1. LuCr2Ga4 (space group I4/mmm, #139): DFT-r2SCAN volume per atom 16.3 Å^3/atom
2. MgHfF6 (space group Fm-3m, #225): DFT-HSE06 calculated energy gap 9.76 eV
3. Na2AuF5 (space group Immm, #71): DFT-r2SCAN total magnetic moment per atom 0.00 μB/atom
4. Yb3S2F4 (space group I4/mmm, #139): DFT-PBE calculated energy gap 0.00 eV
5. Rb2CuBr6 (space group C2/c, #15): r²SCAN+rVV10 volume per atom 35.4 Å^3/atom
6. V9Ir3Si4 (space group I-42m, #121): DFT-r2SCAN total magnetic moment per atom 0.00 μB/atom
7. Na2BaO2 (space group C2/c, #15): DFT-HSE06 ΔHf -1.65 eV per atom
8. MgP2N4 (space group Pc, #7): DFT-r2SCAN volumetric mass density 3.11 g/cm³, formation energy ΔEcp relative to the most competing phases 8 meV per atom, atomization energy per atom 4.79 eV per atom
9. Cs2CoCrS4 (space group C2, #5): DFT-r2SCAN total magnetic moment per atom 0.00 μB/atom
10. HfGaAl (space group I4_1/amd, #141): DFT-r2SCAN total magnetic moment per atom 0.00 μB/atom
11. K4ZnP2 (space group R-3m, #166): DFT-r2SCAN total magnetic moment per atom 0.00 μB/atom
12. YPtIn (space group P-62m, #189): DFT-r2SCAN shear modulus 33 GPa, modulus of elasticity in tension 90 GPa
13. NiPt3 (space group P4/mmm): DFT-PBEsol largest site-resolved magnetic moment 0.72 μ_B, magnetic polarization J 0.00 T, absolute value of the spin polarization at EF 0.0 %, lowest energy among non-FM spin configurations, referenced to FM -6 meV per magnetic atom
14. LaCuCdAs2 (space group P3m1, #156): DFT-r2SCAN total magnetic moment per atom 0.00 μB/atom
15. Ag2BaS2 (space group P-3m1, #164): r²SCAN+rVV10 S p-orbital contribution to the top of the valence band 68 %, VB-edge orbital contribution from Ag(d) 27 %
16. D011 NiAl3: DFT-r2SCAN volumetric mass density 4.05 g/cm³, atomization energy per atom 4.27 eV per atom, density of states at the Fermi level 0.264 per eV per atom; vs experimental value: density 3.957 g/cm³ (X-ray)
17. La3Cr3O8 (space group Pmmm, #47): DFT-r2SCAN largest site-resolved magnetic moment 2.40 μ_B, magnetic polarization J 0.00 T, absolute value of the spin polarization at EF 0.0 %, lowest energy among non-FM spin configurations, referenced to FM -138 meV per magnetic atom
18. Li2SrGeSe4 (space group I-42m, #121): DFT-r2SCAN total magnetic moment per atom 0.00 μB/atom
19. Ba2Si (space group Pnma, #62): r²SCAN+rVV10 volumetric mass density 4.44 g/cm³, formation energy ΔEcp relative to the most competing phases -40 meV per atom, atomization energy per atom 3.56 eV per atom
20. Na2CdSbS4 (space group P2, #3): DFT-r2SCAN total magnetic moment per atom 0.00 μB/atom
21. Li3SmTl4 (space group P4/mmm, #123): DFT-r2SCAN ΔHf -0.30 eV per atom
22. NiB (space group P2_13, #198): DFT-r2SCAN volume per atom 8.0 Å^3/atom; vs experimental value: NiB (Cmcm): volume 8.02 Å³/atom (diffraction)
23. Ag2PdBr6 (space group C2/m, #12): r²SCAN+rVV10 volumetric mass density 5.68 g/cm³, formation energy ΔEcp relative to the most competing phases -7 meV per atom, atomization energy per atom 2.56 eV per atom
24. Co5Se6 (space group R-3): DFT-r2SCAN largest site-resolved magnetic moment 1.98 μ_B, magnetic polarization J 0.05 T, absolute value of the spin polarization at EF 23 %, lowest energy among non-FM spin configurations, referenced to FM -18 meV per magnetic atom
25. Mg2RhH5 (space group I4mm): DFT-r2SCAN volume per atom 8.9 Å^3/atom
26. AgAuCl4 (space group C2/c): DFT-HSE06 calculated direct gap Eg^dir 2.13 eV
27. Tl2AgBSe4 (space group P-1, #2): r²SCAN+rVV10 volumetric mass density 7.09 g/cm³, atomization energy per atom 3.38 eV per atom
28. Mg2SnP2Te (space group P1, #1): r²SCANh ΔHf -0.60 eV per atom
29. Cd(OH)2 (space group Imm2): DFT-HSE06 calculated direct gap Eg^dir 3.39 eV
30. BeMnO3 (space group R-3c, #167): DFT-PBE volume per atom 8.4 Å^3/atom
31. beta-CsCoO2: DFT-r2SCAN total magnetic moment per atom 0.00 μB/atom
32. TaBO (space group P-3m1): r²SCAN+rVV10 calculated energy gap 0.00 eV